Computed values

| crystal | symmetry | theory | cell volume per atom [Å^3/atom] | measured |
|---|---|---|---|---|
| Sb2Te3 | R-3m | PBE+D3 | 33.2 | volume 31.24 Å³/atom (diffraction) |